Computed values

According to r²SCANh, ordered CuGa0.9375Al0.0625TeS in P1, No. 1 has a ΔH_f of -0.55 eV atom⁻¹.

According to HSE, wurtzite MgSe in P6_3mc, No. 186 has a ΔH_f of -1.42 eV atom⁻¹. Experimentally, MgSe (Fm-3m) has a formation enthalpy of -293 kJ/mol, or -1.52 eV/atom (powder, tabulated experimental enthalpy).

At the r²SCAN+rVV10 level, Hg2BeTe3 in Cc, No. 9 shows a theoretical energy gap of 0.75 eV.

At the r²SCAN level, the (310) surface of Hf4TiN4 in I4/m, No. 87 shows a surface formation energy of 1.74 J/m2.

According to r²SCAN+rVV10, Ca3CuAg in P2_1/m, No. 11 has a volumetric mass density of 3.53 g/cc, a decomposition energy (negative if stable) of 13 meV atom⁻¹, an E_coh per atom of 2.94 eV atom⁻¹ and a N(E_F) of 0.62 per eV per atom.

According to r²SCAN, Cu5Nb24S40 in Cm has a ΔH_f of -1.18 eV atom⁻¹.

At the r²SCAN level, the (113) surface of TaMn2Pt9 in P4/mmm, No. 123 shows a surface formation energy of 1.91 J/m2.

According to r²SCAN+U, NiGe(BO3)2 in R-3 has a G-modulus of 112 GPa and an E-modulus of 281 GPa.

At the r²SCAN level, the (310) surface of YVO4 in I4_1/amd, No. 141 shows a surface formation energy of 0.81 J/m2.

According to r²SCAN+U, the (0001) surface of TbCrTeO6 in P-31c, No. 163 has a surface formation energy of 1.52 J/m2.

According to r²SCAN, YMg8Cu4 in I4/mmm, No. 139 has a ΔH_f of -0.09 eV atom⁻¹.

At the r²SCAN+rVV10 level, S at an interstitial site (S_i) in ordered Mg0.25Hg0.25Zn0.5Se in I-42m, No. 121 shows a S binding energy (one added atom) of -1.07 eV, a change in cell volume induced by one extra sulfur atom of 18.5 Å3 and a change in total cell magnetisation on addition of one sulfur atom of 0.00 μ_B.

According to r²SCAN, the (110) surface of V8NH2 in C2/m, No. 12 (remark: perhaps lowered by a distortion) has a surface formation energy of 2.65 J/m2.

At the r²SCAN, against HSE06's band edges level, Au at an interstitial site (Au_i) in Lu3Ga5O12 garnet shows a depth of the deepest CTL from the closest band edge of 1.24 eV.

According to HSE, In2AlP3 in I-4m2, No. 119 has a theoretical E_g (direct) of 2.16 eV and a theoretical band gap including spin-orbit coupling of 2.12 eV.

According to r²SCAN+rVV10, KAg2SbS4 in P3221 has a ΔH_f of -0.48 eV atom⁻¹.

According to HSE, LuAG (Lu3Al5O12) has a theoretical E_g (direct) of 6.66 eV. As measured, Lu3Al5O12 (Ia-3d) has a band gap of 7.0 eV (garnet).

According to G0W0 from r²SCAN (with r²SCAN's spin-orbit coupling added), Pb3TiO6 in C2/m has a theoretical direct QP gap (G₀W₀+SOC) of 2.27 eV and a theoretical minimum direct gap minus fundamental gap from G0W0 with spin-orbit coupling of 0.08 eV.

According to HSE, MgZnSi2P4 in I-4 has a theoretical energy gap of 1.99 eV.

According to GGA-PBEsol, tetragonal MoB has a volumetric mass density of 8.73 g/cc, a decomposition energy (negative if stable) of -104 meV atom⁻¹ and a N(E_F) of 0.32 per eV per atom. Measurements on MoB (I41/amd) find a density of 8.77 g/cm³ (tetragonal, X-ray density).

At the r²SCAN level, MoCoP2 in P6_3/mmc, No. 194 shows a volumetric mass density of 6.90 g/cc, a decomposition energy (negative if stable) of -13 meV atom⁻¹, an E_coh per atom of 4.90 eV atom⁻¹ and a N(E_F) of 0.45 per eV per atom.

According to r²SCAN+U, Li2NiMn(PO4)2 in P2_1/m, No. 11 has a volumetric mass density of 3.66 g/cc and a decomposition energy (negative if stable) of 4 meV atom⁻¹.

According to r²SCAN+rVV10, Sc2BiS in R-3m, No. 166 has a volume per atom of 21.7 Å³/atom.

At the r²SCAN+rVV10 level, a neutral vacant S site (Va_S) in SmBiS3 in Pnma, No. 62 (remark: 4f moments left out) shows a vacancy-induced change in total magnetic moment of 0.00 μ_B.